First-principles data

With BLYP, we obtain for AuPbAsO4 [P-1, No. 2] a mean atomic volume of 19.0 A^3/atom.
Calculations on Bi2Ge2O7 [C2/m] (at 12 GPa) with r2SCAN+SOC yield a mean atomic volume of 12.1 A^3/atom.
With HSE06+D3(BJ), we obtain for sulphur dioxide (SO2) [P2_12_12_1, No. 19] a mean atomic volume of 18.1 A^3/atom. Measurements on SO2 (Aea2) find a volume of 18.45 Å³/atom (143 K, diffraction).
Calculations on Ga2Al2PSb3 [R3m] with DFT (PBEsol) yield a mean atomic volume of 26.7 A^3/atom.